Computed values

crystal, space group, system, theory, remark, result, expt.
CeRu2Si2, I4/mmm, -3% uniaxial strain along [100], PBE, -, largest spin moment on one atom 0.305 μB, -
Hg2SeTe, P3m1, -, Stillinger-Weber (force field), without LO-TO splitting, highest zone-center phonon 206 cm-1, -
Ga4ScYN6, Cm, "biaxial ε_∥ = +1.6%, (100) plane", B3LYP, -, calculated band gap 4.17 eV, -
AgGaNiPd, Cm, -, SevenNet-l3i5 (machine-learned potential), -, volume 14.9 Å³/atom, -
Al2AsSb, P3m1, uniaxial strain ε = -1% along [1-100], PBE+D3, -, "hole mass (harmonic mean over directions) 0.243 m_e; energy relative to the unstrained cell 0.747 meV/atom; uniaxial stress, positive in tension -0.895 GPa", -
ZrHfSrBaO6, F-43m, -, PBE, doubtful, hole mass (harmonic mean over directions) 1.337 m_e, -
TaZr3N4, R-3m, -, LDA, -, density of states within about 0.2 eV of the Fermi level 0.328 states/eV per atom, -
karrooite (magnesium dititanate), -, -, PBEsol, -, volume 11.3 Å³/atom, volume 11.37 Å³/atom (diffraction)
selenium, Pmma, "biaxial ε_∥ = +3%, (001) plane", r²SCAN+D4, -, density of states within about 0.2 eV of the Fermi level 0.488 states/eV per atom; mean Fermi velocity 9.792 10⁵ m/s, -
InAg4Mg3, R-3m, "biaxial ε_∥ = +0.5%, (0001) plane", vdW-DF2, -, density of states within about 0.2 eV of the Fermi level 0.283 states/eV per atom, -
LaB12Sn, P4/mmm, -, MACE-MPA-0 (machine-learned potential), -, elastic constant C44 49.02 GPa, -
Ga3PAs2, Cc, -, PET-OMat-S (machine-learned potential), -, energy relative to the Imm2 order -0.594 meV/atom, -